DFT results

Te (P3121), at 2 GPa by DFT (r2SCAN) => bulk modulus K 34 GPa [lab value: Te (P3121) at ambient pressure: bulk modulus 23 GPa (298 K)]
wurtzite InN (P63mc), -4.5% biaxial strain in the (10-10) plane by PET-OMAD-S (machine-learned potential) => energy relative to the unstrained structure 41.92 meV/atom, average in-plane normal stress (+ tensile, − compressive) -9.750 GPa
Mg₂Ge₂PBiAs₂ (C2) by hybrid DFT (HSE06) => calculated energy band gap 1.07 eV
scandium indium aluminum nitride (Sc₂In₂AlN₅) (R3m) by hybrid DFT (HSE06) => calculated minimum vertical band gap 3.458 eV
sodium zinc arsenate (I-4) by hybrid DFT (HSE06) => calculated energy band gap 4.98 eV
Ti₃Pt₄ intermetallic (I4/mmm), uniaxial ε_[100] = +1.6%, ε⊥ = 0 by HSEsol => calculated energy band gap 0.00 eV
rubidium tribromide (P-1), constrained to the KBr₃ lattice by hybrid DFT (HSE06) => calculated minimum vertical band gap 2.873 eV
Mn₂CoIn intermetallic (P4mm) by hybrid DFT (HSE06) (remark: doubtful: it relaxed to a cell whose proportions differ from the given one's by over 8%) => electronic density of states near the Fermi level (within about 0.2 eV) 0.238 states/eV per atom, spin polarisation in the vicinity of the Fermi level -7.52 %, highest spin moment of any atom 4.487 μB
GaPOTeSe₂ (P1) by DFT (PBEsol) => low-frequency dielectric constant 11.1
CaRaBaSO₆ (F-43m) by DFT (r2SCAN) => density 6.653 g/cc, average nearest-neighbor distance 2.006 Å, unit-cell parameter a 8.096 Å, S-site bond length averaged over the 6 nearest neighbours 1.708 Å
NbSiAs (P4/nmm), -2% biaxial strain in the (110) plane by DFT (PBEsol) => ρ(300 K) 33.8 μΩ cm [lab value: unstrained NbSiAs (P4/nmm): resistivity 410 μΩ cm (300 K)]
SrPbAlNbO6 (F-43m) by DFT (r2SCAN) => heat of formation -2.88 eV atom⁻¹
Ta₂IrAl₃ intermetallic (P6₃/mmc) by hybrid DFT (HSE06) => electronic density of states near the Fermi level (within about 0.4 eV) 0.402 states/eV per atom, arithmetic mean of the Voigt and Reuss shear moduli 119.1 GPa, isotropic Young's modulus in the Voigt–Reuss–Hill (VRH) scheme 298.9 GPa, elastic tensor component C11 340.2 GPa, elastic tensor component C12 119.4 GPa, elastic tensor component C13 131.8 GPa
V₄Ta₂C₃N₃ (P3m1), constrained to the Ta₂Nb₄C₃N₃ lattice by r2SCAN+SOC => calculated energy band gap 0.00 eV
Sr₂TeI₂ (P-3m1), +1% (0001) biaxial strain by vdW-DF-cx => lowest optical phonon frequency at Γ (imaginary shown as negative) 48.05 cm^-1
α-zinc(II) chloride by PET-OMat-S (machine-learned potential) (remark: doubtful: it relaxed to a cell whose proportions differ from the given one's by over 8%) => average volume per atom 29.0 Å^3/atom [lab value: ZnCl2 (P21/c): volume 25.10 Å³/atom (diffraction)]